C$_2$HfV$_2$ (C2/m), Immm configuration by v2-sregTM -> DOS within ~0.4 eV of E$_F$ 0.380 states/eV per atom
CdH$_6$Sr$_2$ (I4/mmm) by DFT (LDA) -> cell volume per atom 11.9 Å³/atom
MoRu$_5$ (Cmmm), under 1.5 GPa pressure by vdW-DF-cx -> cell volume per atom 13.8 Å³/atom
Fe2Co3Ga (C2/m) by BLYP (remark: doubtful: it includes the strain energy of another functional's geometry) -> formation energy per atom 0.01 eV atom⁻¹
Fe2MnB2 (P4/mbm) by DFT (LDA) -> cell volume per atom 8.1 Å³/atom
Ga$_4$V$_5$ (I4/mmm), ε$_{biax}$ = +2.25% in the (001) plane by MACE-MPA-0 (machine-learned potential) -> cell volume per atom 14.4 Å³/atom
CdP$_2$Sn chalcopyrite, ε$_{biax}$ = +2% in the (100) plane by DFT-PBEsol -> strain-induced change in total energy 4.809 meV per atom, half-trace of the in-plane stress tensor (compression negative) 1.570 GPa
CZr$_2$ (P$\bar{3}$m1) by DFT (r2SCAN) -> C13 45.66 GPa, C33 227.1 GPa, C44 18.29 GPa, ν$_H$ 0.317
B$_4$InP$_3$Sb$_2$ (R3m) by DFT (r2SCAN) (remark: doubtful: it includes the strain energy of another functional's geometry) -> formation energy per atom 0.12 eV atom⁻¹
orthorhombic perovskite KNbO$_3$, +1.5% [001]/[100] shear strain by WC (remark: doubtful) -> m$_h$* (harmonic average over directions) 1.621 m_0
Br$_4$Cl$_2$IrRb$_2$ (I4/mmm) by DFT (r2SCAN) -> magnetization M 0.11 μ_B/atom
B2 AlFe, ε$_{biax}$ = +1.6% in the (111) plane by EAM (force field) -> cell volume per atom 13.8 Å³/atom [experimental value: unstrained AlFe (Pm-3m): volume 12.32 Å³/atom (diffraction)]
InPd$_3$Sn$_2$ (P$\bar{6}$m2), under 3 GPa pressure by hybrid DFT (HSE06) -> calculated band gap E$_g$ 0.00 eV
Ag$_3$KS$_2$Se$_2$Zr (Cmm2), ε$_{biax}$ = +1% in the (001) plane by GLLB-SC -> electron band mass 0.31 m_0
Ni$_2$Si$_2$TiW (P2$_1$/m) by MS0 -> DOS within ~0.4 eV of E$_F$ 0.594 states/eV per atom
FeO$_4$Se (Cmcm) by CHGNet 0.3.0 (machine-learned potential) (remark: not the ground state; doubtful: it relaxed to a cell whose proportions differ from the given one's by over 8%) -> softest optical mode frequency at q = 0 (negative if unstable) 97.80 cm⁻¹
Fe$_4$Ga$_3$Zn (R$\bar{3}$m) by DFT (r2SCAN) (remark: doubtful) -> cell volume per atom 13.0 Å³/atom
GeO$_2$ (P2$_1$/c) by DFT-PBEsol -> electron band mass 0.41 m_0
GdCoC2 (Cc) by DFT-PBEsol -> ρ$_{calc}$ 8.346 g/cm^3, avg. NN distance r$_{NN}$ 1.817 Å, a 5.178 Å, b-axis length 5.182 Å, lattice constant c 7.250 Å, conventional unit-cell parameter β 100.7 °
Ca2FePbO6 (I4/m) by DFT (r2SCAN) (remark: not the ground state) -> DOS within ~0.2 eV of E$_F$ 0.034 states/eV per atom, DOS spin polarization near E$_F$ 11.75 %, maximum local spin moment 3.315 μ_B
NbWPtCu (Pmm2), at 4 GPa by SCAN+rVV10 -> DOS within ~0.2 eV of E$_F$ 0.624 states/eV per atom, average v$_F$ 4.136 10⁵ m/s
Mn$_8$Nb$_3$Zn (P3m1) by DFT-PBEsol -> formation energy per atom -0.17 eV atom⁻¹
As$_4$Hf$_2$Ta$_3$ (Cm) by PET-MAD-S 1.6 (machine-learned potential) -> cell volume per atom 19.7 Å³/atom
Pt$_3$Pu (P4/mmm) by DFT (r2SCAN) (remark: not the ground state) -> DOS within ~0.4 eV of E$_F$ 0.976 states/eV per atom, maximum local spin moment 4.521 μ_B
Hf$_2$LaMg$_3$ (P4/mmm) by DFT-PBEsol -> B$_0$ 58 GPa
Hf2Cr3Si (P63/mmc) by DFT (r2SCAN) -> ρ$_{calc}$ 10.25 g/cm^3, avg. NN distance r$_{NN}$ 2.584 Å, a 4.955 Å, lattice constant c 8.242 Å, average of the 16 shortest interatomic distances from the Hf site 2.951 Å
CrPd$_5$Te (P4/mmm), under 16 GPa pressure by MVS -> DOS within ~0.4 eV of E$_F$ 0.636 states/eV per atom, maximum local spin moment 3.672 μ_B
CoNi$_4$ (R$\bar{3}$m) by DFT-PBEsol -> cell volume per atom 10.4 Å³/atom
CdNa$_2$Sb$_2$Sr (P$\bar{4}$m2) by DFT (r2SCAN) -> electron band mass 0.10 m_0
CsAuO (Cmcm) by MACE-MPA-0 (machine-learned potential) (remark: doubtful: it relaxed to a cell whose proportions differ from the given one's by over 8%) -> cell volume per atom 33.5 Å³/atom [experimental value: CsAuO (I4/mmm): volume 26.54 Å³/atom (diffraction)]
SnMoS4, sheet by DFT-PBEsol -> formation energy per atom -0.39 eV atom⁻¹
B2 AlPt by AM05+SOC -> average v$_F$ 9.452 10⁵ m/s